Computed values

* ordered Ba$_{0.5}$Sr$_{0.5}$, slab cut parallel to the (001) plane, film thickness ~10 Å: DFT-HSE06 calculated band gap E$_g$ 0.00 eV
* Mn$_8$NbRu$_3$ (P3m1), neutral manganese vacancy (site 1 of 4), 36-site supercell, all Δμ = 0 relative to the elemental phases: DFT-HSE06 (remark: doubtful: it includes the strain energy of another functional's geometry) formation enthalpy 0.22 eV
* MoS$_7$SeTa$_3$ (R3m), neutral sulfur vacancy (site 4 of 7), 36-atom simulation cell: rVV10 average outward displacement of the defect's nearest neighbors 0.223 Å, maximum host-atom displacement Δr$_{max}$ 0.618 Å
* NbPd6Cu (P4/mmm), neutral Pd-on-Cu antisite, 32-atom cell, from the pure elements: DFT-PBEsol formation enthalpy 0.21 eV
* (101)-oriented GaTi$_3$Zn$_2$ surface (P4/mmm), 8.1 Å thick film: r²SCAN+SOC D(E) averaged from about 0.2 eV below to about 0.2 eV above E$_F$ 1.250 states/eV per atom
* Co$_3$Fe$_2$Ni$_4$ (C2/m): DFT-r2SCAN mean atomic volume 10.9 A^3/atom
* (110)-oriented Cr$_4$Mo$_3$ surface (I4/mmm), 10.5 Å thick film: DFT (LDA) workfunction 4.52 eV
* elpasolite Cl$_6$Cs$_2$NaSb, neutral oxygen at an interstitial site, 30-site supercell, all Δμ = 0 relative to the elemental phases: DFT-r2SCAN formation enthalpy 0.97 eV
* (001)-oriented BaIr$_4$Si$_4$ surface (I4/m), 8.2 Å thick film: DFT (LDA) workfunction 4.37 eV
* CdO$_7$Zn$_6$ (C2), neutral oxygen vacancy (site 2 of 4), 28-site supercell, all Δμ = 0 relative to the elemental phases: vdW-DF-cx (remark: doubtful: it includes the strain energy of another functional's geometry) formation enthalpy 4.44 eV
* Rh$_2$Zn (I4/mmm): DFT-HSE06 calculated band gap E$_g$ 0.00 eV
* Au$_2$NiPd$_3$Ta$_2$ (C222): EAM (force field) (remark: doubtful: it relaxed to a cell whose proportions differ from the given one's by over 8%) compression modulus 150 GPa
* MgFe3O5 (Cmcm): DFT-r2SCAN (remark: not the ground state) E$_f$ -1.86 eV per atom
* ordered CaPb$_2$TeSe$_{1.5}$S$_{0.5}$ (Pmmm): DFT-r2SCAN median photon energy hν for optical transitions 3.392 eV, Ca$_2$Pb$_4$Te$_3$Se$_3$–Ca$_2$Pb$_4$Se$_3$S$_3$ mixing energy (Pmmm endmembers as reference) 4.497 meV/atom
* AuBaCoP (P4/nmm): DFT-HSE06 calculated band gap E$_g$ 0.00 eV
* MgNiN (P4/mmm), (110) surface, 6.6 Å film: DFT-HSE06 (remark: doubtful: it includes the strain energy of another functional's geometry) specific surface energy 0.80 J/m²
* Pt$_3$Se$_4$Te$_2$, free-standing 2D crystal: HISS (remark: doubtful) IP 5.42 eV
* (110)-oriented Mg$_2$Pd$_3$Zn surface (P4/mmm), 4.2 Å thick film: DFT-HSE06 D(E) averaged from about 0.2 eV below to about 0.2 eV above E$_F$ 0.265 states/eV per atom
* Zr2Co3Si4 (Cmce), (110) surface, 4.8 Å film: DFT-r2SCAN calculated band gap E$_g$ 0.00 eV
* (100)-oriented O$_2$SrZn surface (Pnma), 14.5 Å thick film: DFT-HSE06 (remark: doubtful: the cells may differ in a second way, such as a distortion that only some of them made, so their differences needn't come from the stated change) calculated band gap E$_g$ 2.39 eV [measured: O2SrZn (Pnma): band gap 3.95 eV (nanostructure, optical absorption edge)]
* (110)-oriented Au$_3$InSb$_2$ surface (I4/mmm), 8.4 Å thick film: r²SCAN+D3(BJ) (remark: doubtful) D(E) averaged from about 0.2 eV below to about 0.2 eV above E$_F$ 0.429 states/eV per atom
* AgIn$_2$NiPd (P3m1), zinc on the palladium site (next to 6 Ag, 2 In and 3 Ni), 1 in every 6 substituted: DFT-r2SCAN energy of substitution 0.21 eV
* Pt (I4/mmm), substitutional rhodium impurity, 1 in every 32 substituted: DFT-PBEsol D(E) averaged from about 0.4 eV below to about 0.4 eV above E$_F$ 1.063 states/eV per atom
* (100)-oriented CdCu$_2$S$_4$Si surface (I-42m), 10.8 Å thick film: DFT-PBEsol IP 5.86 eV
* Sc3BiTe2 (I4/mmm): DFT-PBEsol E$_f$ -1.03 eV per atom
* (100)-oriented AsYZr surface (P4/nmm), 10.2 Å thick film: DFT-HSE06 D(E) averaged from about 0.2 eV below to about 0.2 eV above E$_F$ 0.764 states/eV per atom
* Mo$_3$S$_4$Se$_4$Ta (Pm), free-standing 2D crystal, 1L: DFT (LDA) (remark: doubtful) workfunction 5.67 eV
* Al$_4$Co$_3$Pt (P4/mmm), nickel on the cobalt site (site 3 of 3), 1 in every 12 substituted: r²SCAN+SOC D(E) averaged from about 0.4 eV below to about 0.4 eV above E$_F$ 0.475 states/eV per atom
* CuO$_2$Sr (Cmcm), antimony on the copper site, 1 in every 8 substituted: BEEF-vdW D(E) averaged from about 0.4 eV below to about 0.4 eV above E$_F$ 0.233 states/eV per atom
* Co$_5$Mo$_3$ (Cmmm): DFT-r2SCAN E$_f$ 0.23 eV per atom
* NiSi (Pmmn), cobalt on the silicon site, with 25% cobalt: HISS D(E) averaged from about 0.4 eV below to about 0.4 eV above E$_F$ 0.339 states/eV per atom
* SrMg2V2O8 (R3m): PBEsol+U (remark: doubtful) direction-averaged hole mass m$_h$ (harmonic mean) 1.984 m_e